Formula & Symmetry & experimental value & Theory & Remark & Formation energy from the elements [eV per atom] \\
\hline
LiBaSeF & #129 & - & HSE06 & - & -2.65 \\
HgAg2SiSe4 & #31 & - & WC & doubtful: it includes the strain energy of another functional's geometry & -0.22 \\
In4AgTi5 & #123 & - & PBEsol & - & -0.17 \\
PuAl2 & Cmmm & PuAl2 (Fd-3m): formation enthalpy = -142.3 kJ/mol (solution calorimetry) & PBEsol & - & -0.45 \\
NbGe7C8 & #156 & - & HSE06 & doubtful: it includes the strain energy of another functional's geometry & 0.36 \\
C10H12As2O4 & #2 & - & BEEF-vdW & - & -0.24 \\
AlIn3N3Sb & #156 & - & HSE06 & doubtful: it includes the strain energy of another functional's geometry & -0.19 \\
Co2N (dicobalt nitride) & #162 & - & PBEsol & - & -0.08 \\
Al4NP2As & #156 & - & LDA & doubtful: it includes the strain energy of another functional's geometry & -0.63 \\
RhRuZr6 & #139 & - & r2SCAN+SOC & - & -0.37 \\
W4HfSe10 & #164 & - & rev-vdW-DF2 & - & -0.46 \\
SnSc3C2 & #194 & - & r2SCAN+D3(BJ) & - & -0.73 \\
ZnPbSe2 & #122 & - & PBEsol & doubtful: it relaxed to a cell whose proportions differ from the given one's by over 8% & -0.44 \\
AlAuZnTe4 & #82 & - & PET-OMAD-S (machine-learned potential) & - & -0.15 \\
Cr5AlSi4 & P4/mmm & - & r²SCAN & - & -0.02 \\
Ni5Co4Fe3 & #25 & - & PET-OMat-S (machine-learned potential) & - & -0.05 \\
Cd4Na2KCsP4 & #107 & - & PBEsol & - & -0.30 \\
Co3MoSi5 & #156 & - & HSE06 & - & -0.25 \\
In8Ir2CaSr & #25 & - & r²SCAN & - & -0.47 \\
Zn2Pd5Mg & #139 & - & GAM & - & -0.54 \\
Dy3Ag3Si2Ge & P-62m & - & PBEsol & - & -0.64 \\
Al2Ru12Ge & #87 & - & r²SCAN & - & -0.04 \\
BiGa2SbO8 & #71 & - & r²SCAN & - & -1.61 \\
TiCu6Al5 & Cmmm & - & r2SCAN+rVV10+SOC & - & -0.21 \\
SrVS3 & Cmc21 & - & PBEsol & - & -1.36 \\
FeGa4 & P4/mmm & - & PET-OMat-S (machine-learned potential) & - & -0.02 \\
PbBa4O5 & #87 & - & r²SCAN & - & -2.43 \\
hexagonal perovskite barium nickel trioxide & - & - & r²SCAN & - & -1.96 \\
AlGeSb & #164 & - & r2SCAN+rVV10 & doubtful: it includes the strain energy of another functional's geometry & 0.00 \\
AgAuLa2Mg4 & #6 & - & MS-PBEl & doubtful: it includes the strain energy of another functional's geometry & -0.43 \\
TiHfSiGe & #11 & - & PBEsol+SOC & doubtful: it includes the strain energy of another functional's geometry & -0.77 \\
AlTlRb2Cl6 & #123 & - & PET-OMat-S (machine-learned potential) & - & -1.58 \\